Experimentally, OsS2 (Pa-3) has a volume of 14.79 Å³/atom (diffraction).
Task: estimate the BLYP result for pyrite-type OsS2 (#205).
Answer: volume 16.2 Å³ per atom

Q: What does SCAN give for K2Sn2Se5 (#15)?
A: The volume is 30.4 Å³ per atom.

Task: estimate the r2SCAN result for Ni3Sn2Bi2 (#12) ((010)-plane biaxial strain: -1%).
Answer: volume 19.1 Å³ per atom

Task: estimate the PBEsol result for Ge9Si2C5 (Pm).
Answer: volume 16.4 Å³ per atom

Task: estimate the PBEsol result for Ga2AlN3 (#156).
Answer: volume 11.1 Å³ per atom

Task: estimate the r2SCAN result for Li2BiNbO6 (#146).
Answer: volume 11.0 Å³ per atom

Q: What does PBEsol give for BaPb2Ti3O9 (#65)?
A: The volume is 12.3 Å³ per atom.

Q: What does r2SCAN give for Ru3Ir5 (#38) ((001)-plane biaxial strain: +2.4%)?
A: The volume is 14.5 Å³ per atom.

Task: estimate the PBEsol result for PbSnSe2 (R-3m) (at 4 GPa).
Answer: volume 25.7 Å³ per atom

Task: estimate the r2SCAN result for PbAlAsSe (P4/mmm).
Answer: volume 23.9 Å³ per atom

Measurements on unstrained WO2 (P21/c) find a volume of 11.09 Å³/atom (diffraction).
Task: estimate the PBE result for rutile WO2 (P42/mnm) (+1.6% biaxial strain in the (001) plane).
Answer: volume 11.5 Å³ per atom

When Cu (Fm-3m) is measured, the volume is 11.58 Å³/atom (diffraction).
Q: What does PBEsol give for Cu (#225)?
A: The volume is 11.5 Å³ per atom.

In experiments on Cs2SnI6 (Fm-3m), the volume is 43.67 Å³/atom (293 K, diffraction).
Task: estimate the r2SCAN result for Cs2SnI6 (Fm-3m).
Answer: volume 46.1 Å³ per atom

Q: What does PBE give for LaLuNi2O6 (Imm2) (spins alternating (110) planes)?
A: The volume is 11.1 Å³ per atom.

Q: What does PET-OMat-S (machine-learned potential) give for MnNiF4 (#65) (-1.6% [100] uniaxial strain)?
A: The volume is 12.5 Å³ per atom.

Task: estimate the PBE+D3(BJ) result for TiHf2S6 (P-3m1).
Answer: volume 20.4 Å³ per atom

Task: estimate the PBE+D3(BJ) result for LuBiAl2O6 (Fm-3m) (at 9 GPa).
Answer: volume 9.8 Å³ per atom

Q: What does r²SCAN+D3(BJ) give for B2NP (#187) (1 GPa)?
A: The volume is 12.7 Å³ per atom.

Task: estimate the PET-OMAD-S (machine-learned potential) result for PtCuSn2 (#58) ((001)-plane biaxial strain: -3%).
Answer: volume 18.6 Å³ per atom

In the lab, unstrained Cr3Si (Pm-3n) shows a volume of 11.81 Å³/atom (diffraction).
Q: What does LAK give for Cr3Si (Pm-3n) (-3.6% biaxial strain in the (111) plane)?
A: The volume is 11.0 Å³ per atom.

Q: What does PBEsol give for Hf2TaTiO8 (#6)?
A: The volume is 10.8 Å³ per atom.

Task: estimate the PBE+U result for RbFeTlF6 (#74).
Answer: volume 17.9 Å³ per atom

Q: What does PBE give for W2Mo (#69)?
A: The volume is 16.1 Å³ per atom.

In the lab, Se (P3221) shows a volume of 27.10 Å³/atom (diffraction).
Q: What does PBEsol give for trigonal Se?
A: The volume is 23.9 Å³ per atom.

Task: estimate the PBEsol result for spinel CuRh2Se4 (20 GPa).
Answer: volume 16.7 Å³ per atom

Task: estimate the r2SCAN result for CuPt-ordered In0.5Ga0.5As (#160).
Answer: volume 25.6 Å³ per atom

In experiments on NaAlGe (P4/nmm), the volume is 21.46 Å³/atom (diffraction).
Q: What does PBEsol give for NaAlGe (F-43m)?
A: The volume is 21.0 Å³ per atom.

In the lab, unstrained Sn (I41/amd) shows a volume of 27.06 Å³/atom (298 K, diffraction).
Q: What does PET-OMat-S (machine-learned potential) give for white tin (Sn) ((110)-plane biaxial strain: +0.5%)?
A: The volume is 28.7 Å³ per atom.

Task: estimate the GFN1-xTB (tight binding) result for ordered Ga0.5Al0.5P (#156) (1 GPa).
Answer: volume 21.6 Å³ per atom

Experiment gives GeO2 (P3221) a volume of 13.53 Å³/atom (diffraction).
Q: What does PBE give for alpha-quartz GeO2 (P3221)?
A: The volume is 14.3 Å³ per atom.

When Pd3Sn (Pm-3m) is measured, the volume is 15.71 Å³/atom (diffraction).
Q: What does PBE give for L12 Pd3Sn (#221)?
A: The volume is 16.8 Å³ per atom.

As measured, WMn2Sn (Fm-3m) has a volume of 15.75 Å³/atom (diffraction).
Q: What does PET-OMat-S (machine-learned potential) give for WMn2Sn (#225)?
A: The volume is 14.2 Å³ per atom.